Simulation summary

With rigid-ion Morse (force field), we obtain for tetragonal zinc oxide (ZnO) (P4$_{2}$/mmc) a mean atomic volume of 11.6 Å³ per atom. When ZnO (P63mc) is measured, the volume is 11.80 Å³/atom (diffraction).
With rev-vdW-DF2, we obtain for rhombohedral ordered Sn$_{0.5}$Ge$_{2.5}$N$_{4}$ (R$\bar{3}$m) a mean atomic volume of 11.0 Å³ per atom.
With r²SCAN, we obtain for monoclinic ZrGeSiO$_{6}$ (P2) (5 GPa) a mean atomic volume of 17.3 Å³ per atom.
With PBEsol, we obtain for FeB-type YPt (Pnma) (+2.4% uniaxial strain parallel to [001]) a mean atomic volume of 21.5 Å³ per atom.
Calculations on cubic Nb$_{6}$PbSn (Pm$\bar{3}$) with PET-OMAD-S (machine-learned potential) yield a mean atomic volume of 18.4 Å³ per atom.
Calculations on trigonal ordered ScIn$_{0.5}$Ga$_{0.5}$O$_{3}$ (P$\bar{3}$m1) with LDA yield a mean atomic volume of 11.9 Å³ per atom.
Calculations on orthorhombic Co$_{3}$NiSi$_{8}$ (Cmmm) with PET-OMat-S (machine-learned potential) yield a mean atomic volume of 12.9 Å³ per atom.
With PET-OMat-S (machine-learned potential), we obtain for In4As3Sb (Fmm2) a mean atomic volume of 31.3 Å³ per atom.
Calculations on orthorhombic ordered Al$_{0.5}$In$_{0.5}$N (Cmmm) with PBEsol yield a mean atomic volume of 10.5 Å³ per atom.
With PET-MAD-S 1.6+D3(BJ) (machine-learned potential), we obtain for orthorhombic Ga$_{2}$AlSb$_{3}$ (Imm2) a mean atomic volume of 28.6 Å³ per atom.
Calculations on monoclinic Hf$_{5}$Zr$_{2}$N$_{7}$ (C2/m) with r²SCAN yield a mean atomic volume of 11.7 Å³ per atom.
With PBE, we obtain for monoclinic ZrTaNbN$_{3}$ (C2) a mean atomic volume of 11.2 Å³ per atom.
Calculations on trigonal Ga$_{2}$AlP$_{2}$As (P3m1) with r²SCAN yield a mean atomic volume of 21.1 Å³ per atom.
Calculations on hexagonal KNbS$_{2}$ (P6$_{3}$/mmc) with PBE yield a mean atomic volume of 20.4 Å³ per atom. Experimentally, it has a volume of 19.65 Å³/atom (diffraction).
Calculations on TaAsO (P21/c) with r²SCAN yield a mean atomic volume of 15.5 Å³ per atom.
With LDA, we obtain for rhombohedral ordered Ge$_{0.25}$Si$_{0.75}$ (R$\bar{3}$m) a mean atomic volume of 21.6 Å³ per atom.
Calculations on tetragonal Li$_{2}$MgBi (P4/mmm) with r²SCAN yield a mean atomic volume of 20.9 Å³ per atom.
With PBE, we obtain for tetragonal Mg$_{6}$Zn$_{2}$PN (P4/mmm) a mean atomic volume of 19.6 Å³ per atom.
With CHGNet 0.3.0 (machine-learned potential), we obtain for rhombohedral Ti$_{4}$C$_{3}$N (R$\bar{3}$m) (+1.2% isotropic strain within the (0001) plane) a mean atomic volume of 10.1 Å³ per atom.
Calculations on tetragonal ordered Ba$_{0.5}$Sr$_{0.5}$TiO$_{3}$ (P4mm) with PET-OMat-S (machine-learned potential) yield a mean atomic volume of 12.9 Å³ per atom.
Calculations on Ba5V4AgO15 (R-3m) with PBE+U yield a mean atomic volume of 13.6 Å³ per atom.
Calculations on tetragonal OsTcO$_{6}$ (P4/mmm) with PET-OMat-S (machine-learned potential) yield a mean atomic volume of 13.3 Å³ per atom.
Calculations on SnHfO4 (Cmmm) with PBE yield a mean atomic volume of 12.7 Å³ per atom.
Calculations on cubic cesium lead chloride (+0.8% isotropic strain within the (001) plane) with PBE yield a mean atomic volume of 38.0 Å³ per atom. As measured, unstrained CsPbCl3 (Pm-3m) has a volume of 35.22 Å³/atom (diffraction).
Calculations on cubic Ca$_{2}$ZrFeO$_{6}$ (Fm$\bar{3}$m) with PET-OMat-S (machine-learned potential) yield a mean atomic volume of 12.6 Å³ per atom.
Calculations on zinc-blende GaP (F-43m) with r²SCAN+D3(BJ)-ATM yield a mean atomic volume of 20.0 Å³ per atom. Experiment gives it a volume of 20.24 Å³/atom (diffraction).
With PBEsol, we obtain for orthorhombic ordered CdS$_{0.125}$Te$_{0.875}$ (Pmmm) a mean atomic volume of 26.2 Å³ per atom.
With PBEsol, we obtain for cubic ordered Mn$_{3}$In$_{0.5}$Ga$_{0.5}$C (Fm$\bar{3}$m) (ferromagnetic (111) planes stacked antiferromagnetically) a mean atomic volume of 11.2 Å³ per atom.
Calculations on cubic tungsten(VI) oxide with PBE yield a mean atomic volume of 14.0 Å³ per atom. In the lab, WO3 (P21/c) shows a volume of 13.24 Å³/atom (diffraction).
Calculations on B2 CoGa with PET-MAD-S 1.6 (machine-learned potential) yield a mean atomic volume of 11.4 Å³ per atom. As measured, CoGa (Pm-3m) has a volume of 11.98 Å³/atom (diffraction).
With PBE, we obtain for Ti3IrSi4 (Pm) a mean atomic volume of 14.7 Å³ per atom.
With PBE+D3(BJ), we obtain for monoclinic ordered W$_{0.5}$Mo$_{0.5}$SSe (Pm) (-1% isotropic strain within the (001) plane) a mean atomic volume of 18.3 Å³ per atom.